First-principles data

[DFT (LDA)] VO2, thin (100)-oriented layer, ≈9 Å thick, O → S substitution at the outermost O sites: work function Φ = 6.05 eV
[PBE+D3] CsRbO2 (Pmmn): mean atomic volume = 24.4 Å³ per atom
[PET-OMat-S (machine-learned potential)] Zr2BC (R-3m): mean atomic volume = 13.8 Å³ per atom
[PET-OMAD-S (machine-learned potential)] TaNbCN (R-3m): bulk modulus = 293 GPa
[DFT-HSE06] Pb2SeTe (R-3m), (11-20) surface, 4.5 Å film: calculated direct band gap = 1.977 eV; vs measured: bulk PbSe0.5Te0.5 (alloy, Fm-3m): band gap = 0.3 eV (300 K, optical gap)
[PBE+D3] α-MgH2 (P42/mnm), (001) surface plane, 12.0 Å thick film (remark: doubtful: it includes the strain energy of another functional's geometry): surface energy = 0.93 J m-2
[revPBE+D3(BJ)] B3PAsSb (P3m1), (11-20) surface plane, 6.8 Å thick film: ionization energy = 4.98 eV
[DFT-PBEsol] Y2Sc2Ga3N7 (Imm2) (remark: doubtful): average high-frequency dielectric constant = 10.11, long-wavelength index of refraction (isotropic average) = 3.179
[PBE+D3(BJ)] Zn2PI (R3m): formation energy = -0.35 eV per atom
[PW91] LaYO3 (P3m1), (11-20) surface plane, 7.6 Å thick film: electron affinity (EA) = 0.67 eV
[SevenNet-0 (machine-learned potential)] rhombohedral Bi (R-3m), (11-20) surface plane, 4.6 Å thick film: surface energy = 0.17 J m-2; vs measured: Bi (phase not stated): mean surface energy = 0.55 J/m² (523 K, approximate value)
[DFT (LDA)] CdZn2Se3 (P3m1), (11-20) surface plane, 8.1 Å thick film: surface energy = 0.44 J m-2